Computed values

Calculations on barium lanthanum ruthenium oxide (Ba2LaRuO6) [R-3] (uniaxial [0001] strain of +3%) with HSE06 hybrid DFT yield a magnetic moment of 0.30 μB per atom.
Calculations on tetragonal CrRhPtPd [P4mm] (+3% biaxial strain in the (100) plane) with vdW-DF-cx yield a magnetic moment of 0.00 μB per atom.
Calculations on trigonal RbFeO$_{6}$I [P312] (at 20 GPa) with HLE17 yield a magnetic moment of 0.22 μB per atom.
With DFT (PBEsol), we obtain for cubic PuIn$_{3}$ [Pm$\bar{3}$m] (remark: not the ground state; doubtful) a magnetic moment of 1.41 μB per atom.
With DFT (PBEsol), we obtain for monoclinic Na$_{2}$ScMnO$_{4}$ [P2/m] a magnetic moment of 0.50 μB per atom.
With r2SCAN meta-GGA, we obtain for tetragonal Co$_{3}$Ni$_{4}$ [I4/mmm] (+2.4% uniaxial strain along [001], other dimensions held) a magnetic moment of 1.18 μB per atom.
With r2SCAN meta-GGA, we obtain for tetragonal Ba$_{2}$CoPtN [P4/mmm] (at 4 GPa) a magnetic moment of 0.00 μB per atom.
Calculations on tetragonal FePt$_{5}$ [P4/mmm] (spins up-up-down) with AM05 yield a magnetic moment of 0.15 μB per atom.
Calculations on cubic TiAg [Pm$\bar{3}$m] with WC (remark: doubtful) yield a magnetic moment of 0.49 μB per atom.
Calculations on rhombohedral PbCoC$_{2}$O$_{6}$ [R$\bar{3}$m] with optB88-vdW yield a magnetic moment of 0.30 μB per atom.
Calculations on tetragonal FePt$_{2}$Ni [P4/mmm] with DFT-LDA yield a magnetic moment of 1.14 μB per atom.
Calculations on Ni4In [Imma] with TASK yield a magnetic moment of 0.32 μB per atom.
Calculations on tetragonal Fe$_{2}$RuAl$_{3}$ [P4/mmm] with r2SCAN meta-GGA yield a magnetic moment of 0.64 μB per atom.
With DFT (PBEsol), we obtain for trigonal ordered Ta$_{0.5}$Nb$_{0.5}$Co$_{2}$ [P$\bar{3}$m1] (P-3m1 order with 38% unlike pairs) a magnetic moment of 0.17 μB per atom.
Calculations on tetragonal BaPr$_{2}$Sc$_{2}$O$_{7}$ [I4/mmm] with DFT (PBEsol) yield a magnetic moment of 0.33 μB per atom.
With DFT-LDA, we obtain for orthorhombic MnRhNiZn [Pmmm] a magnetic moment of 1.03 μB per atom.
With DFT (PBEsol), we obtain for tetragonal FePt$_{8}$ [I4/mmm] a magnetic moment of 0.55 μB per atom.
With DFT-LDA, we obtain for rhombohedral Ni [R$\bar{3}$m] a magnetic moment of 0.60 μB per atom. When Ni (Fm-3m) is measured, the saturation moment per atom is 0.605 μB (0 K, absolute saturation).
With SOGGA11, we obtain for triclinic Mg$_{2}$MnN$_{3}$ [P$\bar{1}$] (-2% uniaxial strain along [001]) a magnetic moment of 0.00 μB per atom.
With PBEsol+U, we obtain for tetragonal PdFeCl$_{4}$ [I$\bar{4}$] (spins up-up-down-down) a magnetic moment of 0.00 μB per atom.
With HSE06 hybrid DFT, we obtain for cubic PuIn$_{2}$ [Fd$\bar{3}$m] a magnetic moment of 2.03 μB per atom.
Calculations on hexagonal Ni$_{3}$In [P6$_{3}$/mmc] (+4.5% biaxial strain in the (0001) plane) with DFT (PBEsol) yield a magnetic moment of 0.09 μB per atom.
With rVV10, we obtain for rhombohedral C$_{6}$H$_{18}$Cr$_{2}$N$_{12}$ [R$\bar{3}$] (+1.6% uniaxial strain along [1-100]) a magnetic moment of 0.16 μB per atom.
Calculations on tetragonal Mn$_{2}$CoPd$_{9}$ [I4/mmm] (I4/mmm order with 67% unlike pairs) with r2SCAN meta-GGA yield a magnetic moment of 1.07 μB per atom.
Calculations on CrPt3 [I4/mmm] (spins up-down-up-down) with AM05 yield a magnetic moment of 0.00 μB per atom. In experiments on CrPt3 (Pm-3m), the net moment is 0.63 μB/atom (from the magnetisation, on an annealed alloy).
Calculations on tetragonal MnCuZn$_{6}$ [P4/mmm] (+3% biaxial strain in the (001) plane) with DFT (PBEsol) yield a magnetic moment of 0.37 μB per atom.
With DFT (PBEsol), we obtain for Zr4HfCrN6 [C2/m] a magnetic moment of 0.11 μB per atom.
With DFT (PBEsol), we obtain for Fe2Pd8Ga [C2/m] a magnetic moment of 0.72 μB per atom.
Calculations on trigonal Ni$_{7}$Pt$_{2}$ [P$\bar{3}$1m] with r2SCAN meta-GGA yield a magnetic moment of 0.65 μB per atom.
With DFT (PBEsol), we obtain for CrZrN2 [C2/m] (spins up-up-down) a magnetic moment of 0.21 μB per atom.
Calculations on TaMn2Ga [Fm-3m] with WC yield a magnetic moment of 0.50 μB per atom.
Calculations on orthorhombic BaCo$_{2}$Si [Pmmn] with DFT-LDA yield a magnetic moment of 0.46 μB per atom.